CoCuAuNi2 (space group P4mm), +0.8% biaxial strain in the (001) plane
functional: HISS
electronic density of states near the Fermi level (within about 0.2 eV): 0.218 states/eV per atom
electron spin polarization in an energy window around EF: -6.89 %
maximum spin magnetic moment on a single atom: 1.881 Bohr magnetons

PtNi (space group Pmma, no. 51), at 3 GPa
functional: DFT (PBEsol)
electronic density of states near the Fermi level (within about 0.2 eV): 1.629 states/eV per atom
mean carrier speed at the Fermi energy: 2.363 10⁵ m/s
electron spin polarization in an energy window around EF: -48.76 %
maximum spin magnetic moment on a single atom: 0.657 Bohr magnetons
experimental value: Ni0.5Pt0.5 (alloy, Fm-3m) at ambient pressure: ordered moment = 0.28 μB (for Ni, magnetic diffuse neutron scattering)

PtSnTiTe₆ (space group Cm, no. 8)
functional: TPSS
electronic density of states near the Fermi level (within about 0.2 eV): 0.332 states/eV per atom

La2P (space group I4/mmm), -1.5% biaxial strain in the (001) plane
functional: DFT (PBEsol)
electronic density of states near the Fermi level (within about 0.2 eV): 1.222 states/eV per atom
E_strain: 4.959 meV per atom
average in-plane stress (σxx + σyy)/2 (tensile > 0): -2.016 GPa

AlCrMo₄N₂ (space group P-6m2, no. 187)
functional: vdW-DF-C09
electronic density of states near the Fermi level (within about 0.2 eV): 0.926 states/eV per atom

TiSe₂ (space group P6₃mc, no. 186)
functional: LDA+SOC
electronic density of states near the Fermi level (within about 0.2 eV): 0.364 states/eV per atom

InNi₅As (space group P4/mmm, no. 123)
functional: DFT (r2SCAN)
electronic density of states near the Fermi level (within about 0.2 eV): 0.215 states/eV per atom

TiIrCoCu (space group F-43m)
functional: vdW-DF-cx
electronic density of states near the Fermi level (within about 0.2 eV): 1.169 states/eV per atom
mean carrier speed at the Fermi energy: 2.101 10⁵ m/s
maximum spin magnetic moment on a single atom: 0.481 Bohr magnetons

Ta₂LaGe₂ (space group I4/mmm, no. 139), +1.5% biaxial strain in the (100) plane
functional: hybrid DFT (HSE06)
electronic density of states near the Fermi level (within about 0.2 eV): 0.234 states/eV per atom

VO₂ (space group Fmm2, no. 42), on the lattice of TaO2
functional: rVV10
electronic density of states near the Fermi level (within about 0.2 eV): 0.464 states/eV per atom
mean carrier speed at the Fermi energy: 1.659 10⁵ m/s
electron spin polarization in an energy window around EF: -40.10 %
maximum spin magnetic moment on a single atom: 0.728 Bohr magnetons

Au2CuPbSe4 (space group I-42m)
functional: optB88-vdW
electronic density of states near the Fermi level (within about 0.2 eV): 0.581 states/eV per atom

TiW2NiSi4 (space group Pm), +2.4% uniaxial strain along [010], other dimensions held
functional: hybrid DFT (HSE06)
electronic density of states near the Fermi level (within about 0.2 eV): 0.507 states/eV per atom

Zr3O (space group R-3c), +1.5% uniaxial strain along [11-20]
functional: SCAN+rVV10
electronic density of states near the Fermi level (within about 0.2 eV): 0.403 states/eV per atom

Hf2Cu2AlSiAs2 (space group P-4m2)
functional: DFT (PBEsol)
electronic density of states near the Fermi level (within about 0.2 eV): 0.211 states/eV per atom
arithmetic mean of the Voigt and Reuss shear moduli: 78.54 GPa
polycrystalline Young's modulus (Hill): 197.4 GPa
elastic stiffness coefficient c11: 238.1 GPa
elastic stiffness coefficient c12: 111.1 GPa
elastic stiffness coefficient c13: 89.07 GPa

Pt₃V (space group P6₃/mmc, no. 194)
functional: DFT (r2SCAN)
remark: doubtful: two programs disagree under PBEsol
electronic density of states near the Fermi level (within about 0.2 eV): 0.865 states/eV per atom
maximum spin magnetic moment on a single atom: 1.233 Bohr magnetons
experimental value: Pt3V (phase not stated): ordered moment = 1 μB (for V, 1.7 K, atomically ordered)

Pr₂SeH₄ (space group R-3m, no. 166)
functional: MGGAC
electronic density of states near the Fermi level (within about 0.2 eV): 1.330 states/eV per atom
electron spin polarization in an energy window around EF: 99.99 %
maximum spin magnetic moment on a single atom: 1.870 Bohr magnetons